Simulation summary

Task: estimate the OFR2 result for antifluorite Mg2Ge (space group Fm-3m).
Answer: shear modulus (isotropic average) 49.5 GPa, Young's modulus of a randomly oriented polycrystal 114 GPa, polycrystalline Poisson's ratio ν 0.157, elastic modulus C11 123 GPa, elastic modulus C12 22.0 GPa and elastic modulus C13 22.0 GPa
Measurements on it find a shear modulus of 46.8 GPa (Voigt average from measured stiffnesses), a C11 of 118 GPa (single crystal, 298 K, adiabatic) and a C12 of 23 GPa (single crystal, 298 K, adiabatic).

Task: estimate the BEEF-vdW result for double perovskite Cs2NaFeCl6 (space group Fm-3m).
Answer: mean atomic volume 29.9 Å³ per atom
When it is measured, the volume is 27.64 Å³/atom (300 K, diffraction).

Q: What does BLYP give for orthorhombic EuMnO3?
A: The lattice parameter a is 5.546 Å, the b-axis length is 7.767 Å and the cell length c is 5.479 Å.
Measurements on EuMnO3 (Pnma) find a = 5.866, b = 7.448, c = 5.34 Å (diffraction, on the paper's own axes).

Task: estimate the r2SCAN+rVV10 result for matlockite-type BiOBr (remark: the highest of several in any direction).
Answer: zone-center LO phonon frequency 526 cm^-1

Q: What does revTPSS give for ZnGa2O4 spinel?
A: The incompressibility is 184 GPa.
Measurements on it find a bulk modulus of 233 GPa (spinel).

Q: What does revPBE give for LiZnP (space group F-43m)?
A: The mean atomic volume is 16.3 Å³ per atom.
As measured, it has a volume of 16.08 Å³/atom (diffraction).

Task: estimate the optB88-vdW result for defect chalcopyrite ZnGa2S4.
Answer: enthalpy of formation -0.80 eV per atom

Task: estimate the r2SCAN+rVV10 result for cesium lutetium selenide (CsLu7Se11) (space group Cmce).
Answer: enthalpy of formation -2.08 eV per atom

Task: estimate the r2SCAN+D3 result for lanthanum boride (LaB6) (space group Pm-3m).
Answer: enthalpy of formation -0.64 eV per atom
When LaB6 (Pm-3m) is measured, the formation enthalpy is -400.4 kJ/mol (298 K, solution calorimetry in Pt).

Task: estimate the revTPSS result for cubic TlI.
Answer: lattice parameter a 4.199 Å
When TlI (Pm-3m) is measured, a = 4.2 Å (cP2).

Q: What does PBE give for LiBH4 (space group Pnma)?
A: The lattice parameter a is 7.507 Å, the b-axis length is 4.391 Å and the cell length c is 6.495 Å.

Q: What does HSE06+D3 give for chalcopyrite CdSnP2?
A: The enthalpy of formation is -0.13 eV per atom.
When CdSnP2 (I-42d) is measured, the formation enthalpy is -0.233 eV/atom.

Q: What does B3LYP give for the Nb-Ni compound NbNi3 (space group Pmmn)?
A: The mean atomic volume is 12.4 Å³ per atom.
As measured, it has a volume of 12.32 Å³/atom (diffraction).

Task: estimate the r2SCAN result for 1T-TiSe2.
Answer: elastic modulus C33 21.5 GPa, elastic modulus C44 7.4 GPa and elastic modulus C66 43.5 GPa
In the lab, TiSe2 (P-3m1) shows a C33 of 39 GPa, a C44 of 14.3 GPa (trigonal, single crystal, inelastic neutron scattering) and a C66 of 39 GPa (trigonal, single crystal, inelastic neutron scattering).

Task: estimate the SCAN result for 3C-SiC (space group F-43m).
Answer: lattice parameter a 4.352 Å
Measurements on it find a = 4.359 Å (3C, 300 K).

Q: What does PBEsol give for thallium tin sulfide (Tl2SnS3) (space group C2/m)?
A: The calculated band-gap energy is 0.54 eV.
When it is measured, the band gap is 1.44 eV (monoclinic).

Q: What does HSE06 give for orthoferrosilite (FeSiO3)?
A: The μ_spin(Fe) is 3.49 μB.

Task: estimate the HSE06, corrected for spin-orbit coupling result for Pb4Ga4GeS12 (space group P-421c).
Answer: calculated band-gap energy 2.92 eV
Experimentally, Pb4Ga4GeS12 (P-421c) has a band gap of 2.35 eV (tetragonal, approximate).

Q: What does r2SCAN+D3 give for TiOBr (space group Pmmn)?
A: The lattice parameter a is 3.483 Å, the b-axis length is 3.764 Å and the cell length c is 8.509 Å.
Experimentally, it has a = 3.485 Å (short in-plane axis, on the paper's own axes).

Q: What does MS2 give for magnesium chromium oxide (MgCr2O4) (space group Cmcm)?
A: The elastic modulus C33 is 381 GPa, the elastic modulus C44 is 132 GPa and the elastic modulus C66 is 130 GPa.

Task: estimate the r2SCAN+D4 result for Ca12Al14O33 (space group I-4) (remark: the highest of several in any direction).
Answer: zone-center LO phonon frequency 941 cm^-1

Q: What does LDA give for MgS (space group F-43m)?
A: The mean atomic volume is 21.9 Å³ per atom.
In experiments on MgS (Fm-3m), the volume is 17.61 Å³/atom (diffraction).

Q: What does revPBE give for barium manganese phosphide (BaMn2P2) (space group I4/mmm)?
A: The elastic modulus C33 is 83.2 GPa, the elastic modulus C44 is 28.6 GPa and the elastic modulus C66 is 41.9 GPa.

Task: estimate the rev-vdW-DF2 result for rocksalt VN (space group Fm-3m).
Answer: μ_spin(V) 0.00 μB